DFT results

At the PET-OMAD-S (machine-learned potential) level, In7As6Sb (I-4m2) shows an elastic constant C44 of 32.43 GPa.
According to DFT-PBEsol, Cd3ZnS2Se2 (#35) has a computed minimum direct energy gap of 0.823 eV.
According to PET-OMAD-S (machine-learned potential), beta-zirconium (#229) has an elastic constant C11 of 66.35 GPa, an elastic constant C12 of 88.62 GPa and an elastic constant C44 of 19.77 GPa.
At the DFT (r2SCAN) level, ordered Hf0.5Zr0.5O2 (#7) ((001) biaxial strain, ε = -2.4%) (remark: doubtful) shows a me* of 1.34 m₀.
According to WC, cubic spinel zinc thioaluminate has a computed minimum direct energy gap of 2.393 eV.
At the WC level, a sheet of BiSbGa2Te6 (biaxially strained in plane by +6%) (remark: doubtful) shows a CBM depth below vacuum of 5.0 eV.
At the SevenNet-0 (machine-learned potential) level, Ga2PBr (#123) shows a lowest zone-center optical phonon frequency (negative if imaginary) of -210.8 cm-1.
At the r²SCAN+SOC level, a sheet of Sn2PNCl2 shows a formation enthalpy of -0.3 eV per atom.
At the DFT (r2SCAN) level, In2SiGeO7 (#8) shows a mean atomic volume of 13 Å³ per atom.
According to Tersoff (force field), 10H-silicon carbide (#156) (+2.4% strain applied along the [1-100] axis) has a strain energy of 8.205 meV/atom and a stress along the uniaxial loading direction (positive for tension) of 10.55 GPa.
At the vdW-DF2 level, PtNi3PbSi (#156) (remark: doubtful: it includes the strain energy of another functional's geometry) shows a formation enthalpy of 0.2 eV per atom.
According to DFT-PBEsol, L10 NiFe (P4/mmm) has a DOS near EF (about ±0.2 eV) of 0.621 states/eV per atom, an average Fermi velocity of 4.495 10⁵ m/s, a spin polarization near EF of -34.97 % and a largest on-site spin moment of 2.562 μB. When NiFe (alloy, Fm-3m) is measured, the ordered moment is 2.6 μB (for Fe, neutron diffuse scattering).
According to SevenNet-0 (machine-learned potential), manganese (#225) has a mean atomic volume of 11 Å³ per atom. Measurements on Mn (I-43m) find a volume of 12.21 Å³/atom (298 K, diffraction).
At the DFT-PBEsol level, BPO4 (P3121) (at 15 GPa) shows a mean atomic volume of 8 Å³ per atom. In the lab, BPO4 (P3121) at ambient pressure shows a volume of 9.48 Å³/atom (diffraction).
According to DFT-PBEsol, ordered Zr0.75Ti0.25O2 (#215) has a mean atomic volume of 11 Å³ per atom.
At the DFT (r2SCAN) level, Nb2MoRu9 (#123) ((110) biaxial strain, ε = -4.5%) shows an εzz (z normal to the (110) plane) of 3.879 %.